According to DFT-r2SCAN, the (10-11) surface of Al2CeGe2 (P-3m1) (9.7-Å-thick slab) (remark: doubtful: it includes the strain energy of another functional's geometry) has an E_surf of 0.79 J m-2. At the SevenNet-l3i5 (machine-learned potential) level, Tl2LaAcTe2Se2 (P2/m) shows a shear sound speed (polycrystalline) of 1.373 km/s and a θD^el of 136.1 K. According to r2SCAN+D3(BJ), I at the S position (site 2 of 2) in 4H-stannic sulfide (1 in every 16 substituted) has an energy of substitution of 0.73 eV. According to v2-sregTM, Al8Pt5Ru3 (Pm-3m) has an index of refraction at 193 nm of 2.639 and a k at 193 nm of 1.826. At the DFT-r2SCAN level, the (110) surface of Te (Pm-3m) (8.9 Å film) shows an average distance from each atom to its closest neighbor of 3.135 Å, a distance between the top and bottom atomic planes of the slab of 6.567 Å and a shortest interatomic distance of 3.115 Å. According to DFT (LDA), Rh5RuMoTa (Amm2) (remark: doubtful: it includes the strain energy of another functional's geometry) has a ΔHf of -0.39 eV per atom. According to HSE12, a neutral vacancy on the Rh sublattice (9-fold site) in In7Rh4Y3 (P-1) (28 atoms/cell) has an electronic density of states near the Fermi level (within about 0.4 eV) of 0.380 states/eV per atom. When GaS (3-layer polytype, R-3m) is measured, the band gap is 2.55 eV (film, room-temperature photoluminescence). At the TASK level, Rh at the Ga position in gallium monosulfide (R-3m) (1 in every 14 substituted) (remark: doubtful) shows a calculated largest gap near EF of 1.095 eV. According to DFT-PBEsol, PtLa3Si3 (P-1) has an electronic density of states near the Fermi level (within about 0.4 eV) of 0.720 states/eV per atom. At the DFT-r2SCAN level, neutral interstitial H in Pd3Y4Ge (Pmm2) (32-atom supercell, referenced to the pure elements) shows a ΔEf of -0.56 eV. According to PET-OMat-S (machine-learned potential), a neutral Sn-on-Au antisite defect (6-fold site) in Sn2GaAu7Sb2 (I4/mmm) (24-atom supercell, referenced to the pure elements) has a ΔEf of 0.51 eV. At the TASK level, GaAl3Ge4Se4 (Pm) shows a mh* (harmonic average over directions) of 0.216 m0.